First-principles data

compound & symmetry & case & theory & remark & result & observed \\
\hline
orthorhombic zinc metatitanate & Fddd, No. 70 & - & DFT-HSE06 & - & theoretical direct gap E$_g$^dir 4.38 eV; volumetric mass density 4.85 g/cm³; energy above the lowest-energy combination of other phases 38 meV atom⁻¹ & ZnTiO3 (R-3): band gap 3.1 eV, density 5.16 g/cm³ \\
cubic barium aluminum niobate & Fm$\bar{3}$m, No. 225 & - & DFT-HSE06 & - & net spin moment 0.00 μ_B/atom & - \\
AgBi2O6 & C2/m & - & DFT-r2SCAN & - & volume 14.1 Å³ per atom & - \\
Li3Zn4In2AlS10 & P1 & (100) surface & r2SCAN+rVV10 & may be polar & surface formation energy 0.77 J/m² & - \\
tetragonal Li$_2$Ti$_4$Cu$_3$ & I4/mmm, No. 139 & - & r2SCAN+rVV10 & - & formation enthalpy -0.04 eV per atom & - \\
rhombohedral Ca$_2$AsI & R$\bar{3}$m, No. 166 & - & DFT-r2SCAN & - & volume 31.0 Å³ per atom & volume 31.10 Å³/atom (diffraction) \\
orthorhombic HgAlPSe & Pca2$_1$, No. 29 & start: r²SCAN & GW (G0W0 from r2SCAN) & - & theoretical bandgap energy 2.30 eV & - \\
tetragonal Cu$_3$MgO$_4$ & P4$_2$/m, No. 84 & - & r2SCAN+U & - & formation enthalpy -1.28 eV per atom & - \\
ZrAu & P4/nmm & - & DFT-r2SCAN & - & shear modulus μ 60 GPa; modulus of elasticity 158 GPa & - \\
orthorhombic CuInTeS & I2$_1$2$_1$2$_1$, No. 24 & - & r2SCAN+rVV10 & - & shear modulus μ 23 GPa; modulus of elasticity 61 GPa & - \\
orthorhombic CsTlSrPbF$_6$ & Cmcm, No. 63 & - & PBE0 & - & net spin moment 0.00 μ_B/atom & - \\
Ni9Pt & Cmmm & - & DFT-r2SCAN & - & shear modulus μ 101 GPa; modulus of elasticity 263 GPa & - \\